* SrCaHf2O6 (I-42m): r²SCAN volume 13.2 Å³ per atom
* wurtzite ZnTe: Stillinger-Weber (force field) volume 28.4 Å³ per atom [experiment: volume 27.59 Å³/atom (diffraction)]
* Pb2CdSnTe4 (Cmmm): PET-MAD-S 1.6 (machine-learned potential) volume 32.8 Å³ per atom
* In6TaVO8 (Pmm2): GGA-PBEsol volume 18.6 Å³ per atom
* Mg2Zn3Te2O3 (P1): r²SCAN volume 17.4 Å³ per atom
* Sc2ZrTaN4 (P2/m), under uniaxial strain of +2.25% in the [001] direction: r²SCAN volume 11.4 Å³ per atom
* FeCo2Te4 (C2/m): GGA-PBEsol volume 18.7 Å³ per atom
* HfZr3Ni2Ge2Si2 (Cm), at 10 GPa: PET-OMat-S (machine-learned potential) volume 15.4 Å³ per atom
* Ti3NbAl8 (Cm), under uniaxial strain of -1% in the [010] direction: MACE-MPA-0 (machine-learned potential) volume 15.8 Å³ per atom
* anticotunnite Li2O: r²SCAN volume 7.6 Å³ per atom [experiment: Li2O (Fm-3m): volume 8.26 Å³/atom (diffraction)]
* beta-SnS (Cmcm), under uniaxial strain of +0.8% in the [010] direction: rev-vdW-DF2 volume 24.3 Å³ per atom [experiment: unstrained SnS (Pnma): volume 24.19 Å³/atom (diffraction)]
* NbTiIr6 (P-6m2): PET-OMAD-S (machine-learned potential) volume 14.4 Å³ per atom
* ZrB12 (Fm-3m), +1.2% biaxial strain in the (111) plane: GGA-PBEsol volume 7.8 Å³ per atom [experiment: unstrained ZrB12 (Fm-3m): volume 7.82 Å³/atom (293 K, diffraction)]
* V3Al (P4/mmm): GGA-PBEsol volume 13.4 Å³ per atom
* CTe2 (P4_2/mnm): HSE06+D3 volume 40.8 Å³ per atom
* La8Au2Ag (C2/m): r²SCAN volume 31.7 Å³ per atom
* zeta′-Au5Sn, (11-20) plane strained biaxially by -4.5%: GGA-PBEsol volume 17.8 Å³ per atom [experiment: unstrained Au5Sn (R32): volume 17.88 Å³/atom (diffraction)]
* CH3Cl (P2_1/c), pressure: 4 GPa: LDA volume 8.6 Å³ per atom
* YSc2Al2N5 (C2/m), (001) plane strained biaxially by +1%: PET-OMat-S (machine-learned potential) volume 11.2 Å³ per atom
* C28H15N5 (P-1), pressure: 1.5 GPa: r²SCAN+D3(BJ) volume 9.2 Å³ per atom [experiment: C28H15N5 (P-1) at ambient pressure: volume 10.91 Å³/atom (293 K, diffraction)]
* Li2PbSnS2Se2 (P-42_1m): HSE volume 25.3 Å³ per atom
* rhombohedral KNbO3, (11-20) plane strained biaxially by -1.5%: GGA-PBEsol volume 12.6 Å³ per atom [experiment: unstrained KNbO3 (P4mm): volume 12.98 Å³/atom (diffraction)]
* BaSrMg2Ag2 (Fmm2): r²SCAN volume 30.1 Å³ per atom
* Mn4NO (I4_1md): PET-OMat-S (machine-learned potential) (remark: not the ground state; doubtful: it relaxed to a cell whose proportions differ from the given one's by over 8%) volume 14.5 Å³ per atom